DFT results

When a neutral C interstitial in rock-salt HfN (Fm-3m) (32-atom cell, N-rich) is calculated with r2SCAN (remark: doubtful), the E_f is 4.04 eV.

We ran r2SCAN on BaAu₂PbO₄ (C2/m, no. 12) (remark: doubtful) and found that its density of electronic states g(E) within roughly 0.2 eV on either side of the Fermi level is 0.109 states/eV per atom.

When the beta-gallium sesquiselenide(010) surface (Cc, no. 9) (12.0 Å thick) is calculated with HSE06@PBE, the electron affinity (EA) is 3.90 eV.

When a sheet of NbS₂ (niobium(IV) sulfide) (P-3m1, no. 164) (2L) is calculated with rSCAN, the work function Φ is 5.56 eV.

We ran PBEsol on Al substituting for Sn in ZrNiSn (I-4m2) (under -1% of biaxial strain in the (001) plane, 1 in 8) and found that its substitutional energy is 1.08 eV.

When a sheet of SnBiSbTe₄ (R3m, no. 160) (2L) is calculated with rev-vdW-DF2 (remark: doubtful), the electron affinity (EA) is 4.53 eV.

We ran PBEsol on substitutional As on the O site (As_O) (site 2 of 3) in Ba₃Zr₂O₇ (I4/mmm, no. 139) (7.14% As substitution) and found that its a-axis lattice constant is 4.187 Å, its c is 22.89 Å, its mean distance between the dopant and its 2 nearest neighbours is 2.600 Å and its relative change in mean atomic volume is 6.038 %.

We ran HSE03 on the ordered In₀.₅Ga₀.₅Sb(11-20) surface (P3m1, no. 156) (6.8 Å thick) and found that its electron affinity (EA) is 4.25 eV.

We ran LAK on substitutional Sn on the Ga site (Sn_Ga) (site 3 of 4) in Ga₄PbSi (R3m, no. 160) (25% Sn substitution) and found that its density of electronic states g(E) within roughly 0.4 eV on either side of the Fermi level is 0.430 states/eV per atom.

When HfGeO₄ (hafnium germanate) (I-4m2, no. 119) is calculated with PBE, the cell volume per atom is 12.6 Å3/atom. In the lab, HfGeO4 (I41/a) shows a volume of 10.34 Å³/atom (diffraction).

We ran SCAN on W₂MoReS₈ (Pmm2, no. 25) (remark: doubtful: it includes the strain energy of another functional's geometry) and found that its ΔEf is -0.76 eV/atom.

We ran PBE+D3(BJ) on a sheet of MgSn5O6 (Pmm2) (2 layers) (remark: doubtful) and found that its electron affinity (EA) is 2.82 eV.

We ran PBE on a (0001) film of Ti (titanium) (≈12 Å thick, Ti → Zr substitution at the outermost Ti sites) and found that its work function Φ is 2.86 eV.

We ran PBEsol on AgCu₃O₂ (R-3m, no. 166) (remark: doubtful) and found that its c is 9.113 Å.

When substitutional Cd on the Ga site (Cd_Ga) in ScGaAl₂N₄ (Pm, no. 6) (1 in every 4 substituted) is calculated with PBEsol, the net spin magnetic moment per cell is 1 μB and the maximum local spin moment is 0.120 μB.

When TiAu₄ (I4/m, no. 87) is calculated with EAM (force field), the cell volume per atom is 17.4 Å3/atom.